DFT results

Compound; Theory; Calculated smallest direct gap [eV]; lab value
alpha-Bi2Se3; HSE06@PBE; 0.520; band gap = 0.3 eV (quintuple-layer structure, ARPES)